First-principles data

Crystal; Symmetry; System; measured; Method; Remark; Result
C7Si6Ti; No. 160; (0001) plane strained biaxially by -0.75%; -; PBEsol; -; ε_⊥ (normal to the (0001) plane) 0.226 %
SnGe2C3; Cm; -; -; revPBE; -; calculated E_gap 1.41 eV
YCo5; P6/mmm; -1.5% biaxial strain in the (0001) plane; unstrained YCo5 (P6/mmm): saturation moment per atom 1.35 μB; vdW-DF-C09; -; magnetic moment per atom 1.07 Bohr magnetons per atom
YFeS3; Pm-3m; -; -; PBE; doubtful; magnetic moment per atom 0.54 Bohr magnetons per atom
GeSb2Se4SnTe; No. 8; -; -; PET-OMat-S (machine-learned potential); -; formation energy per atom -0.23 eV/atom
AlIn2P2Sb; No. 156; -; -; PBE; -; "cell length a 4.250 Å; cell parameter along the c axis 10.52 Å; ρ_calc 4.444 g/cc; mean nearest-neighbour distance 2.535 Å"
Ba2O6TiZr; No. 225; at 10 GPa; Ba2O6TiZr (alloy, Pm-3m) at ambient pressure: band gap 3.3 eV (diffuse reflectance); r²SCAN0; -; calculated E_gap 5.05 eV
Ga2Nb; No. 180; -; -; PBE; -; "ρ_calc 7.568 g/cc; mean nearest-neighbour distance 2.704 Å; cell length a 5.059 Å; cell parameter along the c axis 6.901 Å; mean Ga-site bond distance (CN = 14) 3.012 Å"
aluminium orthophosphate; No. 121; -; AlPO4 (phase not stated): formation enthalpy -1733.8 kJ/mol (single crystal, 298 K); PBEsol; doubtful: it includes the strain energy of another functional's geometry; formation energy per atom -2.40 eV/atom
anatase titanium(IV) oxide; No. 141; (001) plane strained biaxially by +1%; unstrained TiO2 (anatase, I41/amd): a = 3.78, c = 9.49 Å, density 3.9 g/cm³ (specific gravity); PBEsol; -; "cell length a 3.811 Å; cell parameter along the c axis 9.424 Å; ρ_calc 3.876 g/cc; mean nearest-neighbour distance 1.943 Å; shortest bond length from O to its first coordination sphere 1.943 Å; longest O–X distance (X = first-shell neighbor) 1.974 Å"
lanthanum orthotantalate; No. 65; -; LaTaO4 (monoclinic P21/c): electronic permittivity 4.63 (ceramic, 300 K, infrared reflectivity fit); PBEsol; -; "lowest optical phonon frequency at Γ (imaginary shown as negative) -150.2 cm^-1; average high-frequency dielectric constant 5.060; n_∞ (orientational average) 2.249"
tetragonal magnesium difluoride; -; (001) plane strained biaxially by -1.2%; unstrained MgF2 (rutile, P42/mnm): highest zone-centre phonon 511.2 cm⁻¹ (single crystal, 300 K, Raman spectroscopy); PBEsol; without LO-TO splitting; maximum zone-center phonon frequency (no LO-TO splitting) 523 cm^-1
lanthanum copper oxytelluride; No. 129; under +2.25% shear between [110] and [001]; -; PBE; -; conduction-band effective mass 0.50 m_e
AlBiLaO6Sc; No. 146; -; -; LDA; -; formation energy per atom -3.22 eV/atom
delafossite silver nickel oxide; No. 166; -0.8% uniaxial strain parallel to [11-20]; -; PBE; -; magnetic moment per atom 0.23 Bohr magnetons per atom
Gd2Fe3Si6; Cmmm; -; -; PBE+U; -; magnetic moment per atom 1.09 Bohr magnetons per atom
Al2As2CsLa; No. 6; -; -; PBE; -; calculated E_gap 0.31 eV
4H-copper; No. 194; +1% uniaxial strain parallel to [11-20]; -; PET-OMat-S (machine-learned potential); -; lowest optical phonon frequency at Γ (imaginary shown as negative) 73.73 cm^-1
NbO6Pb2Sb; No. 38; (001) plane strained biaxially by -1.2%; -; PBEsol; -; mean in-plane stress σ_∥ (positive = tensile) -0.987 GPa
Mg4ReN4; P-43m; -3% biaxial strain in the (001) plane; -; PBEsol; -; cell volume per atom 11.9 Å³ per atom
AgCo4Fe2Si; No. 166; -; -; PBE; -; magnetic moment per atom 1.23 Bohr magnetons per atom
Sc5Ge3; P63/mcm; -; -; PBE; -; cell volume per atom 20.3 Å³ per atom
infinite-layer SrFeO2; P4/mmm; spins ferromagnetic; SrFeO2 (P4/mmm): ordered moment 3.6 μB (for Fe, 10 K, neutron powder diffraction); SCAN; -; "near-Fermi-level density of states (DOS, window half-width ≈ 0.4 eV) 0.245 states/eV per atom; spin polarisation in the vicinity of the Fermi level -55.66 %; highest spin moment of any atom 3.329 μ_B"
AlGa2InO6; No. 146; -; -; r2SCAN; -; calculated E_gap 3.04 eV
HfO8Si2Zr; No. 119; (001) plane strained biaxially by -1.5%; -; PET-OMAD-S (machine-learned potential); -; "strain energy per atom 6.107 meV per atom; mean in-plane stress σ_∥ (positive = tensile) -6.077 GPa"
AlS6Si2; No. 21; -; -; MACE-MPA-0 (machine-learned potential); doubtful: it relaxed to a cell whose proportions differ from the given one's by over 8%; cell volume per atom 28.6 Å³ per atom
Fe2MnNi9; No. 65; at 3 GPa; -; LDA; -; "near-Fermi-level density of states (DOS, window half-width ≈ 0.4 eV) 0.967 states/eV per atom; spin polarisation in the vicinity of the Fermi level -21.68 %; highest spin moment of any atom 2.971 μ_B"
CoFeTe2; -; isolated sheet, strained +2.25% along both in-plane axes; -; MACE-MPA-0 (machine-learned potential); -; "strain energy per atom 4.822 meV per atom; avg. in-plane σ_2D (tension > 0) 0.960 N/m"
AsClLi4; No. 166; -; -; PBEsol; -; "C33 29.40 GPa; C44 10.89 GPa; hole effective mass m_h* harmonically averaged over directions 0.329 m_e"
half-Heusler BiNiSc; No. 216; -; -; SevenNet-l3i5 (machine-learned potential); -; lowest optical phonon frequency at Γ (imaginary shown as negative) 154.2 cm^-1
Li8O6V; No. 148; at 9 GPa; -; PBEsol; -; "near-Fermi-level density of states (DOS, window half-width ≈ 0.4 eV) 0.239 states/eV per atom; spin polarisation in the vicinity of the Fermi level 99.49 %; highest spin moment of any atom 0.945 μ_B"
C6Zn; No. 191; -; -; r²SCAN+rVV10; -; cell volume per atom 14.6 Å³ per atom